Q: What does r²SCAN+rVV10 give for Bi1 La4 Se2 Te1 (space group P2/m)?
A: The L* value is 58, the CIELAB a* is -5, the CIELAB yellow-blue coordinate b* is -4 and the C* is 7.

Q: What does r2SCAN meta-GGA give for Cr2 Mn1 Se4 (space group Fd3̄m)?
A: The Mn 3d electron count per atom (filled states) is 5.3, the Mn 3d-band center vs. VBM (occupied states) is -3.52 eV, the Cr 3d electron count per atom (filled states) is 4.7, the Cr 3d-band center vs. VBM (occupied states) is -2.49 eV, the Se 4p electron count per atom (filled states) is 4.8 and the Se 4p-band center vs. VBM (occupied states) is -3.22 eV.

Q: What does r²SCAN+rVV10 give for Ca5 Sb2 (space group C2/c)?
A: The Ca 3d projected DOS at the Fermi level (states/eV per Ca atom) is 0.42, the Sb 5s projected DOS at the Fermi level (states/eV per Sb atom) is 0.006 and the Sb 5p projected DOS at the Fermi level (states/eV per Sb atom) is 0.080.

Q: What does r²SCAN+rVV10 give for Ba5 N5 W1 (space group C2/m)?
A: The bulk elastic modulus is 35 GPa.

Task: estimate the r²SCAN+rVV10 result for Bi2 Mn1 Se4 (space group C2/m).
Answer: elastic constant C44 32.8 GPa, elastic constant C55 25.2 GPa, elastic constant C66 11.7 GPa, elastic constant C15 -7.0 GPa, elastic constant C25 4.9 GPa and elastic constant C35 2.2 GPa

Task: estimate the r2SCAN meta-GGA result for Au1 Pd2 Sc2 (space group C2/c).
Answer: V_zz(Sc) -1.17 ×10²¹ V/m², Sc-site field-gradient asymmetry parameter 0.25, magnitude of the Sc quadrupole coupling constant 6.20 MHz, highest Sc NQR frequency 1.32 MHz, V_zz(Pd) 12.6 ×10²¹ V/m² and Pd-site field-gradient asymmetry parameter 0.59

Q: What does r2SCAN meta-GGA give for Al1 Co1 Cu1 Zr1 (space group F4̄3m)?
A: The net spin moment is 0.00 Bohr magnetons per atom.

Q: What does r2SCAN meta-GGA give for Bi1 O5 Sr2 Zn1 (space group Cmc2₁)?
A: The elastic constant C44 is 47.7 GPa, the elastic constant C55 is 40.8 GPa and the elastic constant C66 is 50.6 GPa.

Task: estimate the r²SCAN+rVV10 result for NaPb2ScCl8 (space group P2/m).
Answer: atomic volume 28.0 Å3/atom

Q: What does r2SCAN meta-GGA give for Au6 Ge1 Mn1 (space group I4/mmm)?
A: The ε″ (interband, 3 eV) is 15 and the ε″ (interband, 5 eV) is 6.2.

Task: estimate the GW (G0W0@r²SCAN) result for Al1 Mg2 O6 Sb1 (space group R3).
Answer: calculated band gap 6.31 eV

Task: estimate the r2SCAN meta-GGA result for Cd5 O6 Zn1 (space group C2/m).
Answer: m_e* (9° from a*) 0.16 m_0, conduction-band effective mass along b 0.16 m_0 and electron effective mass at 9° from the c axis 0.16 m_0
Measurements on Cd5 O6 Zn1 (alloy, Fm-3m) find an electron mass of 0.17 m_e (film, 100 nm, ARPES).